Calculated properties

Within r²SCAN+D3(BJ), Se substituting for S (site 6 of 6) in HfZrTiS6 [P3m1] (1 in 24) is found to have a unit-cell parameter a of 3.587 Å, a c-axis length of 17.42 Å, an average distance from the dopant site to its 3 nearest neighbors of 2.583 Å and a relative change in mean atomic volume of 0.511 %.
EuCd2Sb2 [P-3m1] was studied in DFT (PBEsol), where its unit-cell parameter a equals 4.694 Å and its c-axis length equals 7.446 Å. In experiments on EuCd2Sb2 (P-3m1), a = 4.683 Å (single crystal, single-crystal X-ray diffraction).
Within DFT (r2SCAN), Ge_Ga (5-fold site) in tetragonal Ga₃LaZn [I4mm] (1 in 15) is found to have a unit-cell parameter a of 4.369 Å, a c-axis length of 10.42 Å, an average distance from the dopant site to its 5 nearest neighbors of 2.607 Å and a relative change in mean atomic volume of 0.190 %.
Within DFT (r2SCAN), Ta_Hf in hexagonal ordered Hf₀.₅Zr₀.₅N [P6̄m2] (12.5% Ta) is found to have a unit-cell parameter a of 3.153 Å, a c-axis length of 5.460 Å, an average distance from the dopant site to its 6 nearest neighbors of 2.230 Å and a relative change in mean atomic volume of -0.674 %.
BaBePH [P3m1] was studied in hybrid DFT (HSE06), where its unit-cell parameter a equals 4.006 Å, its c-axis length equals 4.944 Å, its ρ equals 4.310 g/cm3, its mean nearest-neighbor separation equals 1.921 Å and its closest atom–atom distance equals 1.451 Å.
Within DFT (r2SCAN), Ba3RuCu2O9 [P-3m1] is found to have a unit-cell parameter a of 5.630 Å and a c-axis length of 6.976 Å.
Within DFT (r2SCAN), Bi_Sn in tetragonal Ag₂CuS₄Sn [I4̄] (1 in 4) is found to have a unit-cell parameter a of 5.723 Å, a c-axis length of 10.96 Å, an average distance from the dopant site to its 4 nearest neighbors of 2.573 Å and a relative change in mean atomic volume of 1.164 %.
Within hybrid DFT (HSE06), MgZnGa2Al2O8 [Imm2] is found to have a unit-cell parameter a of 5.768 Å, a unit cell dimension b of 5.847 Å and a c-axis length of 8.235 Å.
rhombohedral FeIr₂Pd [R3̄m] was studied in DFT (PBEsol), where its unit-cell parameter a equals 2.682 Å, its c-axis length equals 25.92 Å, its ρ equals 16.86 g/cm3, its mean nearest-neighbor separation equals 2.578 Å and its closest atom–atom distance equals 2.544 Å.
In_Zn (site 2 of 2) in orthorhombic GaHf₂Zn₃ [Fmmm] (1 in 18) was studied in DFT (r2SCAN), where its unit-cell parameter a equals 6.328 Å, its unit cell dimension b equals 8.565 Å, its c-axis length equals 14.83 Å, its average distance from the dopant site to its 3 nearest neighbors equals 2.562 Å and its relative change in mean atomic volume equals 1.326 %.
Pt substituting for Co in SrCoRuGe2 [I-4m2] (1 in 5) was studied in DFT (r2SCAN), where its unit-cell parameter a equals 4.165 Å, its c-axis length equals 10.71 Å, its average distance from the dopant site to its 4 nearest neighbors equals 2.515 Å and its relative change in mean atomic volume equals 0.996 %.
Within DFT (r2SCAN), Ti_Y in tetragonal BPd₄Pt₂Y₂ [I4/mmm] (25% Ti) is found to have a unit-cell parameter a of 5.860 Å, a c-axis length of 8.286 Å, an average distance from the dopant site to its 12 nearest neighbors of 2.889 Å and a relative change in mean atomic volume of -2.637 %.
Within DFT (r2SCAN), TiRhAs [Pnma] is found to have a unit-cell parameter a of 6.362 Å, a unit cell dimension b of 3.812 Å and a c-axis length of 7.392 Å. In experiments on it, a = 6.334, b = 3.816, c = 7.388 Å (diffraction, on the paper's own axes).
Fe3PtNi2 [P4/mmm] was studied in DFT (r2SCAN), where its unit-cell parameter a equals 2.618 Å, its c-axis length equals 10.66 Å, its ρ equals 10.91 g/cm3, its mean nearest-neighbor separation equals 2.526 Å and its closest atom–atom distance equals 2.502 Å.
Within DFT (r2SCAN), hexagonal FeMn₃Sc₂ [P6₃/mmc] is found to have a unit-cell parameter a of 4.848 Å and a c-axis length of 8.297 Å.
triclinic GeSe₆Ti [P1̄] was studied in r²SCAN+D3(BJ), where its unit-cell parameter a equals 3.567 Å, its unit cell dimension b equals 6.864 Å and its c-axis length equals 16.11 Å.
Within DFT (r2SCAN), M-O₄TaY is found to have a unit-cell parameter a of 6.995 Å, a unit cell dimension b of 10.97 Å and a c-axis length of 5.066 Å. Experiment gives it b = 10.931 Å (powder X-ray diffraction, on the paper's own axes).
Within DFT (r2SCAN), W substituting for Zr (site 2 of 2) in Zr4NbC5 [I4/mmm] (5% W) is found to have a unit-cell parameter a of 3.287 Å, a c-axis length of 23.21 Å, an average distance from the dopant site to its 6 nearest neighbors of 2.234 Å and a relative change in mean atomic volume of -1.076 %.
Within DFT (r2SCAN), a two-dimensional crystal of AlCl₆Co is found to have a unit-cell parameter a of 5.862 Å and a thickness excluding van der Waals radii of 2.593 Å.
Hg3Zn5S4Te4 [Pm] was studied in DFT (r2SCAN), where its unit-cell parameter a equals 7.301 Å, its unit cell dimension b equals 4.186 Å and its c-axis length equals 13.92 Å.
Ni_Pt (site 1 of 4) in tetragonal GaPt₉V₂ [P4/mmm] (11.1% Ni) was studied in DFT (PBEsol), where its unit-cell parameter a equals 3.857 Å, its c-axis length equals 11.41 Å, its average distance from the dopant site to its 12 nearest neighbors equals 2.687 Å and its relative change in mean atomic volume equals -2.789 %.
Within DFT (r2SCAN), In_Ga in tetragonal GaRh₉W₂ [P4/mmm] (1 in 4) is found to have a unit-cell parameter a of 3.834 Å, a c-axis length of 11.52 Å, an average distance from the dopant site to its 12 nearest neighbors of 2.786 Å and a relative change in mean atomic volume of 0.803 %.
Cl substituting for F (site 2 of 3) in SbAuF6 [P-1] (1 in 24) was studied in DFT (PBEsol) (remark: doubtful), where its unit-cell parameter a equals 5.481 Å, its unit cell dimension b equals 5.772 Å and its c-axis length equals 5.996 Å.
Within hybrid DFT (HSE06), rhombohedral Cd₂HgO₃ [R3̄m] is found to have a unit-cell parameter a of 3.437 Å, a c-axis length of 26.73 Å, a ρ of 8.627 g/cm3, a mean nearest-neighbor separation of 2.146 Å and a closest atom–atom distance of 1.962 Å.